DFT results

Q: What does PBE0 give for rutile SnO2 (space group P42/mnm) (-2% biaxial strain in the (001) plane)?
A: The calculated minimum direct band gap is 3.696 eV.
As measured, unstrained SnO2 (rutile, P42/mnm) has a band gap of 3.8 eV (powder, UV-vis-NIR diffuse reflectance).

Q: What does r²SCAN give for anti-La2O3-type Mg3Sb2 (uniaxial strain ∥ [11-20]: +1%)?
A: The calculated minimum direct band gap is 1.693 eV.

Q: What does GW (G₀W₀@PBE) give for MgO (space group Fm-3m) (-1% biaxial strain in the (111) plane)?
A: The calculated minimum direct band gap is 7.342 eV.
As measured, unstrained MgO (rock-salt, Fm-3m) has a band gap of 7.8 eV (approximate).

Task: estimate the HSE06@PBE result for hawleyite (cadmium(II) sulfide).
Answer: calculated minimum direct band gap 2.026 eV
Experimentally, it has a band gap of 2.4 eV (sphalerite).

Task: estimate the GW (G₀W₀@PBE) result for zinc(II) oxide (ZnO) (uniaxial strain ∥ [0001]: -2%).
Answer: calculated minimum direct band gap 1.901 eV
As measured, unstrained ZnO (P63mc) has a band gap of 3.44 eV.

Task: estimate the HSE06@PBE result for InAl2PAs2 (space group P3m1) (uniaxial strain ∥ [1-100]: -0.75%).
Answer: calculated minimum direct band gap 1.669 eV

Q: What does PBEsol give for KLiTe (space group P4/nmm) (uniaxial strain ∥ [001]: -1%)?
A: The calculated minimum direct band gap is 2.526 eV.

Q: What does GW (G₀W₀@PBE) give for B1 strontium selenide ((001) biaxial strain, ε = -1.5%)?
A: The calculated minimum direct band gap is 4.019 eV.
Experimentally, unstrained SrSe (NaCl type, Fm-3m) has a smallest direct gap of 4.47 eV (single crystal, 2 K, direct gap at X point).

Task: estimate the PBE result for B1 strontium sulphide ((001) biaxial strain, ε = +1.2%).
Answer: calculated minimum direct band gap 2.919 eV
In experiments on unstrained SrS (NaCl structure, Fm-3m), the smallest direct gap is 4.83 eV (2 K, at X).

Q: What does HSE06 give for lanthanum triiodide (LaI3) (space group Fm-3m)?
A: The calculated minimum direct band gap is 2.416 eV.

Task: estimate the PBEsol result for AlBNAs (space group R3m) (ε = -3% along [0001], all other strain components zero).
Answer: calculated minimum direct band gap 0.862 eV

Task: estimate the PBEsol result for fluorite cadmium(II) fluoride (space group Fm-3m) (ε_biax = +1.6% in the (001) plane, all other strains zero).
Answer: calculated minimum direct band gap 3.273 eV
In experiments on unstrained CdF2 (Fm-3m), the smallest direct gap is 8.4 eV.

Q: What does WC give for rocksalt barium telluride ((001) biaxial strain, ε = +2%)?
A: The calculated minimum direct band gap is 1.799 eV.

Q: What does PBE0 give for cadmium telluride (CdTe) (ε_biax = +2.4% in the (001) plane, all other strains zero)?
A: The calculated minimum direct band gap is 1.895 eV.
As measured, unstrained CdTe (F-43m) has a band gap of 1.5 eV (bulk).

Task: estimate the HSE06@PBE result for fluorite-type strontium chloride (space group Fm-3m) (pressurized to 3 GPa).
Answer: calculated minimum direct band gap 6.788 eV
In the lab, SrCl2 (Fm-3m) at ambient pressure shows a band gap of 7.5 eV (Cl K and L2).

Task: estimate the GLLB-SC result for CSi7 (space group I-42m).
Answer: calculated minimum direct band gap 0.796 eV

Task: estimate the HSE06 result for InGaN2 (space group P-4m2).
Answer: calculated minimum direct band gap 1.413 eV
In the lab, In0.5Ga0.5N (alloy, wurtzite, P63mc) shows a band gap of 1.75 eV (film, 295 K, optical absorption).

Q: What does GW (G₀W₀@PBE) give for Mg3NF3 (space group Pm-3m) ((111) biaxial strain, ε = -1.2%)?
A: The calculated minimum direct band gap is 6.618 eV.

Q: What does GLLB-SC give for Cs2PdC2 (space group P-3m1)?
A: The calculated minimum direct band gap is 3.505 eV.

Task: estimate the GW (G₀W₀@PBE) result for zincblende beryllia.
Answer: calculated minimum direct band gap 10.42 eV
Experimentally, BeO (P63mc) has a band gap of 10.59 eV (ground-state structure, not zinc-blende; at Γ).

Q: What does GFN1-xTB (tight binding) give for GeC (space group R-3m) (+3% uniaxial strain along [1-100], other dimensions held)?
A: The calculated minimum direct band gap is 0.992 eV.

Q: What does GW (G₀W₀@PBE) give for rock-salt CsCl (space group Fm-3m)?
A: The calculated minimum direct band gap is 7.692 eV.
In the lab, CsCl (CsCl type, Pm-3m) shows a band gap of 8.3 eV (mostly low-temperature values).

Task: estimate the PBE+rVV10L result for 2H-SnS2 (space group P-3m1) (-1% biaxial strain in the (0001) plane).
Answer: calculated minimum direct band gap 1.810 eV
In experiments on unstrained SnS2 (CdI2 type (C6), P-3m1), the smallest direct gap is 2.88 eV (direct transition, optical absorption).

Task: estimate the LDA result for marcasite-type FeP2 (space group Pnnm).
Answer: calculated minimum direct band gap 0.640 eV